Calculated properties

formula & symmetry & case & theory & volume [Å³/atom] & observed \\
\hline
Ag3 Al6 Co1 Ni2 & Pm, No. 6 & - & HSE06 & 14.0 & - \\
RbNa3Ga4H4 & Pm & - & SevenNet-0 (machine-learned potential) & 20.8 & - \\
vacancy-ordered double perovskite rubidium chloroplatinate & - & biaxial ε$_{∥}$ = -0.5%, (001) plane & r2SCAN & 27.5 & unstrained Rb2PtCl6 (Fm-3m): volume = 26.81 Å³/atom (diffraction) \\
Mn2HfWO8 & Cmmm & - & MS-PBEl & 11.7 & - \\